Crystal & Space group & System & Theory & Remark & Result & lab value \\
\hline
ferroselite (iron diselenide) & - & - & GW (G0W0 from PBE) & - & theoretical energy band gap 0.62 eV & band gap 0.9 eV \\
cubic MgLa3 & Pm-3m & - & DFT-LDA & - & volume per atom 31.9 Å^3/atom & - \\
cubic titanium orthosilicate & F-43m & - & PW91 & - & ΔH_f -2.90 eV/atom & - \\
rhombohedral ordered Ba0.5Sr0.5O & R-3m & P2/m ordered phase & DFT-LDA & - & a 3.735 Å; lattice parameter c 18.27 Å; crystallographic density D_x 5.793 g/cm^3; nearest-neighbor distance averaged over all atoms 2.611 Å & - \\
tetragonal ZrSi5N8 & I-4 & biaxial ε_∥ = +0.75%, (001) plane & DFT-LDA & - & volume per atom 10.4 Å^3/atom & - \\
dwornikite (H2NiSO5) & - & - & GGA-PBE & - & a 6.760 Å; unit-cell parameter b 7.814 Å; lattice parameter c 7.492 Å; crystallographic density D_x 3.236 g/cm^3; nearest-neighbor distance averaged over all atoms 1.391 Å; lattice angle β of the conventional cell 116.4 deg & a = 6.829, b = 7.605, c = 7.463 Å (monoclinic kieserite type (alpha), single crystal, 293 K, C2/c setting, single-crystal XRD, on the paper's own axes), density 3.357 g/cm³ (monoclinic, 293 K, X-ray density, powder X-ray diffraction) \\
tetragonal indium bismuthide & P4/nmm & - & DFT-LDA & doubtful & mean Fermi speed 6.422 10⁵ m/s & - \\
trigonal Sr3GeTe & P3m1 & - & MACE-MPA-0 (machine-learned potential) & - & lowest optical-branch frequency at the BZ center (negative for an imaginary mode) 50.59 1/cm & - \\
CdHg2Zn2S5 & Imm2 & +0.75% biaxial strain in the (010) plane & GGA-PBE & - & theoretical minimum direct band gap 0.552 eV & - \\
purple plague (Al2Au) & Fm-3m & - & GGA-PBE & - & bulk modulus B 105 GPa & - \\
hexagonal PbHgFe4 & P-6m2 & - & DFT-LDA & - & near-Fermi-level density of states (DOS, window half-width ≈ 0.2 eV) 1.056 states/eV per atom; spin polarisation in the vicinity of the Fermi level -60.02 %; highest spin magnetic moment among all atomic sites 2.587 μB & - \\
Sn3Ge6Si & R3m & +0.5% biaxial strain in the (0001) plane & GGA-PBEsol & - & lattice strain Δd/d_0 of the (0001) planes -0.228 % & - \\
ZrTa2C3 & C2/m & - & revPBE & - & near-Fermi-level density of states (DOS, window half-width ≈ 0.4 eV) 0.289 states/eV per atom & - \\
cubic RuScGe2 & Fm-3m & - & SevenNet-0 (machine-learned potential) & - & volume per atom 15.8 Å^3/atom & - \\
zinc-blende cadmium sulphide & - & under uniaxial strain of -1% in the [111] direction & HSE & - & theoretical energy band gap 1.73 eV & unstrained CdS (sphalerite, F-43m): band gap 2.42 eV (298 K) \\
orthorhombic Sn2CuCo & Pnnm & - & WC & - & ΔH_f 0.02 eV/atom & - \\